{"formula": "γ-indium monoselenide", "sg": "R3m", "case": "two-dimensional crystal, 2 layers", "xc": "r2SCAN+D4", "conduction band minimum below the vacuum level [eV]": 4.42, "experiment": "InSe (layered, R3m): electron affinity 4.45 eV (few layers)"}